DFT results

* Al8PtCo5 (P2/m): DFT-r2SCAN volume 13 Å³ per atom
* AgAlMo8Nb4Ti2 (C2/m): DFT-PBEsol volume 16 Å³ per atom
* AlCaSiH (P3m1): PET-MAD-S 1.6 (machine-learned potential) volume 17 Å³ per atom
* Sc3RuGa2Zn3 (P-62m): SG4 volume 17 Å³ per atom
* Ta2P (I4/mcm): PET-MAD-S 1.6 (machine-learned potential) volume 15 Å³ per atom
* Ni5CuSc5Mg (Cm): DFT-r2SCAN volume 16 Å³ per atom
* ordered Hg0.25Zn0.25Cd0.5S (Amm2): WC volume 23 Å³ per atom
* ordered CsK0.5Rb0.5Se3 (Cm): DFT-r2SCAN volume 36 Å³ per atom
* RaF2 (Fm-3m): r²SCAN+D3(BJ) volume 22 Å³ per atom [measured: volume 21.65 Å³/atom (diffraction)]
* GaCuZr (Pnma): DFT-r2SCAN volume 16 Å³ per atom
* Cu2CrV6Ti6 (Fmmm): DFT-PBEsol volume 14 Å³ per atom
* rutile SnO2 (P42/mnm): DFT-HSE06 volume 12 Å³ per atom [measured: volume 11.92 Å³/atom (diffraction)]
* TaWRu2Co4 (P4mm): DFT-PBEsol volume 12 Å³ per atom
* RuLaNAs (P4/nmm): DFT-PBEsol volume 17 Å³ per atom
* Zr4CSb2As (P-3m1): DFT-r2SCAN volume 20 Å³ per atom
* Sc8Co3Au3Cu2 (I4/mmm): PET-OMat-S (machine-learned potential) volume 18 Å³ per atom
* Zn3Au4Ni (P4/mmm): DFT-PBEsol volume 15 Å³ per atom
* Rh3Sr2Sb4 (Fmmm): DFT-r2SCAN volume 24 Å³ per atom
* PtPd2W (Fmmm): EAM (force field) volume 16 Å³ per atom
* Cs2Se3 (Cmc21): DFT-r2SCAN volume 39 Å³ per atom [measured: volume 37.86 Å³/atom (diffraction)]
* ordered Hg0.25Zn0.75S0.25Se0.75 (Cm): Stillinger-Weber (force field) volume 23 Å³ per atom
* IrNaK2H6 (Fm-3m): DFT-r2SCAN volume 13 Å³ per atom
* WAl3 (I4/mmm): EAM (force field) volume 17 Å³ per atom
* ZnLiKTe2 (C2/m): DFT-r2SCAN volume 30 Å³ per atom
* WYO4 (C2/c): SevenNet-0 (machine-learned potential) volume 13 Å³ per atom
* YSc2GaC (P4/mmm): r²SCAN+D3(BJ) volume 19 Å³ per atom
* MnIr4 (I4/m): PET-OMat-S (machine-learned potential) (remark: not the ground state) volume 14 Å³ per atom
* Ta3In (P4/mmm): DFT-PBEsol volume 18 Å³ per atom
* Zr2N2O (C2/m): MACE-MPA-0+D3(BJ) (machine-learned potential) volume 14 Å³ per atom
* Sr2LuBiO6 (P21/c): MACE-MPA-0 (machine-learned potential) volume 15 Å³ per atom
* ordered GeSn0.5Si0.5C3 (Cm): DFT-r2SCAN volume 11 Å³ per atom
* PtCoFe4Ni6 (P1): DFT-PBEsol volume 11 Å³ per atom